Calculated properties

At the PBEsol+D3(BJ)-ATM level, RbCsTe (P4/nmm, no. 129) shows a calculated lowest direct band-gap energy E_dir of 1.992 eV.

At the optB88-vdW level, BaSrCa2Ge2 (Pmn21) shows a calculated energy gap of 0.32 eV.

At the r²SCAN level, Cu₃Mg₂S₄Te (R3m, no. 160) (-1.5% strain applied along the [0001] axis) shows an electronic DOS in a window of about ±0.2 eV centered on the Fermi energy of 0.665 states/eV per atom, a ΔE vs. the undeformed cell of 1.416 meV/atom and a uniaxial stress (+ tensile, − compressive) of -1.342 GPa.

According to HSE, RbFr₂H₃ (I4/mmm, no. 139) (biaxially strained by -1% in the (100) plane) has a calculated lowest direct band-gap energy E_dir of 3.043 eV.

At the GGA-PBEsol level, ordered PbS₀.₂Se₀.₈ (C2/m, no. 12) shows a θD^el of 210.4 K.

According to AM05, Sr4ZnIn (P4/mmm) (remark: without LO-TO splitting) has a highest-frequency Γ mode without LO–TO splitting of 119 cm^-1.

At the HSE06+BSE level, rock-salt CaO (Fm-3m) (-3% uniaxial strain along [110]) shows a lowest direct exciton binding energy of 0.462 eV, a lowest bright exciton energy of 5.063 eV and a refractive index at 589 nm including excitonic effects of 2.012. Experiment gives unstrained CaO (lime, Fm-3m) a refractive index of 1.84 (average index).

At the HSE level, Cs2NaFeCl6 double perovskite (Fm-3m) (+0.75% shear strain between [001] and [110]) (remark: without LO-TO splitting) shows a highest-frequency Γ mode without LO–TO splitting of 286 cm^-1. When unstrained Cs2NaFeCl6 (Fm-3m) is measured, the highest zone-centre phonon is 299.7 cm⁻¹ (single crystal, 110 K, polarised Raman scattering).

According to HSE, SrLiAs (P4/nmm, no. 129) has a calculated energy gap of 1.48 eV.

According to GGA-PBEsol, Al₂Hf (Cmmm, no. 65) (remark: without LO-TO splitting) has a highest-frequency Γ mode without LO–TO splitting of 328 cm^-1.

At the GGA-PBEsol level, PdPt (P6̄m2, no. 187) shows a V/N of 14.8 Å^3/atom.

At the PET-OMat-S (machine-learned potential) level, ZrNbGa2Sb2 (P4mm) shows a frequency of the lowest Γ-point optical mode (negative values denote imaginary frequencies) of 77.48 cm^-1.

According to LDA, MoSi2-type AlAu₂ (I4/mmm, no. 139) (+1.6% strain applied along the [110] axis) has a frequency of the lowest Γ-point optical mode (negative values denote imaginary frequencies) of 87.50 cm^-1.

At the r2SCAN+rVV10 level, Al₃Co₆Cr₂V (Immm, no. 71) shows a magnetic moment per atom of 0.67 Bohr magnetons per atom.

According to PET-OMAD-S (machine-learned potential), Al₅InN₆ (P31m, no. 157) has an E_form of -1.23 eV/atom.

At the SevenNet-0 (machine-learned potential) level, HgCuNaSiSSe₃ (P1, no. 1) (remark: without LO-TO splitting) shows a highest-frequency Γ mode without LO–TO splitting of 497 cm^-1.